First-principles data

[the RPA on formation and cohesion (on r2SCAN's orbitals)] AgAuO2 in P2_1/c, monoclinic: formation energy by the RPA = -0.13 eV per atom, cohesive energy by the RPA = 2.86 eV per atom
[DFT (r2SCAN)] TlSe-type GaInTe2, (110) facet: surface energy = 0.1 J/m²
[DFT (r2SCAN)] BHO4Zn2 in P2_1, monoclinic: volume = 12 Å³ per atom
[DFT (r2SCAN)] LaMnSi2 in Cmcm, orthorhombic: volume = 20 Å³ per atom [expt.: volume 18.86 Å³/atom (293 K, diffraction)]
[DFT (r2SCAN)] Co2Re in Fd-3m, cubic, (331) facet: work function = 4.5 eV
[DFT (r2SCAN)] H6La2Th in I4/mmm, tetragonal: bulk modulus = 74 GPa
[DFT (r2SCAN)] Ba3PSb2 in P-62m, hexagonal: volume = 40 Å³ per atom
[r2SCAN+rVV10] SrAu2Se2 in I41/amd: shear modulus = 9 GPa, Young's modulus = 26 GPa
[DFT (r2SCAN)] Ag2MnGeS4 in I-4, (110) surface: surface energy = 0.6 J/m²
[DFT (r2SCAN)] BaLa2Se4 in I-42d, tetragonal, (112) facet: surface energy = 0.6 J/m²
[DFT (r2SCAN)] NbMoO4 in Cmmm, (010) surface: surface energy = 0.9 J/m²
[DFT (r2SCAN)] ErPSe4 in P-1, triclinic: shear modulus = 9 GPa, Young's modulus = 22 GPa
[HSE06+D3] Be2CuGaTe4 in I-4, tetragonal: energy of formation = -0.4 eV per atom
[DFT (r2SCAN)] CaGaPt in Pnma, orthorhombic, no spin: volume = 20 Å³ per atom [expt.: CaGaPt (Pnma): volume 20.14 Å³/atom (diffraction)]
[DFT (r2SCAN)] CsH4In in I4_1/amd, tetragonal: energy of formation = -0.2 eV per atom
[r2SCAN+rVV10] CuIn2AsS2 in I-4m2: volume = 23 Å³ per atom
[r2SCAN+DMFT at 600 K with a fixed double counting, paramagnetic] YMn2GeSi in I4mm: paramagnet's gap by DMFT = 0.0 eV, largest instantaneous local moment along one axis by DMFT = 2.93 μB, lasting local moment by DMFT = 2.43 μB
[AFQMC on cohesion (with the RPA's size correction)] Cl4HgLi2 in I-42m, tetragonal: cohesive energy by AFQMC = 2.83 eV per atom, share of the cohesive energy that comes from correlation = 29.2 %
[hybrid DFT (HSE06)] Ruddlesden-Popper Ba3S7Zr2 in I4/mmm, tetragonal: theoretical band gap = 1.2 eV [expt.: Ba3S7Zr2 (P42/mnm): band gap 1.28 eV (single crystal, 295 K, photoluminescence peak)]
[hybrid DFT (HSE06)] KMnO6WY in P2_1, monoclinic: theoretical least direct gap = 3.48 eV
[r2SCAN+rVV10] Bi5O9Sc in Cm, monoclinic: energy of formation = -1.6 eV per atom
[DFT (r2SCAN)] As3CaNi4 in Pnma, orthorhombic, (101) facet, no spin: surface energy = 0.9 J/m²
[r2SCAN+rVV10] SrCl2F8 in I422: shear modulus = 12 GPa, Young's modulus = 31 GPa
[DFT (r2SCAN)] HfSiV in P4/nmm, tetragonal: shear modulus = 80 GPa, Young's modulus = 207 GPa